First-principles data

We ran r²SCAN on AlTlMgTe4 (#82) and found that its volume per atom is 35 A^3/atom.

We ran HSE06+D3 on C6H3I3 (#19) (at 6 gigapascals) and found that its volume per atom is 14 A^3/atom. When C6H3I3 (P212121) at ambient pressure is measured, the volume is 18.62 Å³/atom (161 K, diffraction).